{"compound": "Li2CaMgP2O8", "space_group": "P-3", "method": "SevenNet-0 (machine-learned potential)", "heat of formation [eV/atom]": -2.6}
{"compound": "Si2GeO6", "space_group": "C222, no. 21", "system": "ε_biax = +1% in the (010) plane", "method": "PBE+D3(BJ)", "energy relative to the unstrained structure [meV/atom]": 1.546, "mean in-plane normal stress in the tension-positive convention [GPa]": 1.705}
{"compound": "V2TaCrC4", "space_group": "C2/m, no. 12", "method": "PBEsol", "DOS near EF (about ±0.2 eV) [states/eV per atom]": 0.504, "spin polarization near EF [%]": 3.66, "maximum atom-resolved spin moment [μB]": 1.470}
{"compound": "Co2GeSi", "space_group": "P21, no. 4", "method": "rev-vdW-DF2", "remark": "doubtful: it includes the strain energy of another functional's geometry", "heat of formation [eV/atom]": -0.4}
{"compound": "K6Mn2O7", "space_group": "P21/c", "method": "r2SCAN", "maximum atom-resolved spin moment [μB]": 2.600}
{"compound": "Sn2PbP2", "space_group": "P-4m2, no. 115", "method": "vdW-DF-cx", "cell volume per atom [A^3/atom]": 25}
{"compound": "W2Cu", "space_group": "Fm-3m, no. 225", "method": "PET-OMat-S (machine-learned potential)", "frequency of the lowest Γ-point optical mode (negative values denote imaginary frequencies) [1/cm]": 113.9}
{"compound": "AlInN2", "space_group": "Cm, no. 8", "system": "ε_biax = +0.75% in the (001) plane", "method": "LDA", "CBM effective mass [m₀]": 0.17}
{"compound": "rhombohedral CsGeBr3", "system": "ε_biax = +2% in the (0001) plane, all other strains zero", "method": "GLLB-SC", "theoretical Eg [eV]": 2.8}
{"compound": "PbCd3Se4", "space_group": "Cm, no. 8", "system": "ε_biax = -1.2% in the (100) plane", "method": "PET-OMat-S+D3(BJ) (machine-learned potential)", "energy relative to the unstrained structure [meV/atom]": 1.682, "mean in-plane normal stress in the tension-positive convention [GPa]": -0.768}
{"compound": "cubic antiperovskite MgCNi3", "method": "TPSS", "theoretical Eg [eV]": 0.0, "experimental value": "band gap 0 eV (a metal, no gap)"}
{"compound": "Hf2Zr3VN6", "space_group": "P3m1, no. 156", "method": "PET-OMAD-S (machine-learned potential)", "frequency of the lowest Γ-point optical mode (negative values denote imaginary frequencies) [1/cm]": 67.98}
{"compound": "HgBiO2", "space_group": "C2/m, no. 12", "method": "PBE+D3(BJ)", "CBM effective mass [m₀]": 0.28}
{"compound": "IrAgCuAl9", "space_group": "P4mm", "system": "+2.25% biaxial strain in the (001) plane", "method": "PBEsol", "remark": "doubtful", "energy relative to the unstrained structure [meV/atom]": 7.961}
{"compound": "AgAlS2", "space_group": "P3m1", "system": "+2% uniaxial strain along [1-100], other dimensions held", "method": "PBEsol", "theoretical lowest direct band-gap energy E_dir [eV]": 1.848, "experimental value": "unstrained AgAlS2 (chalcopyrite, I-42d): band gap 3.13 eV"}
{"compound": "rutile SnO2", "space_group": "P42/mnm, no. 136", "system": "+0.8% [001] uniaxial strain", "method": "PBE+D3(BJ)", "cell volume per atom [A^3/atom]": 12, "experimental value": "unstrained SnO2 (P42/mnm): volume 11.91 Å³/atom (diffraction)"}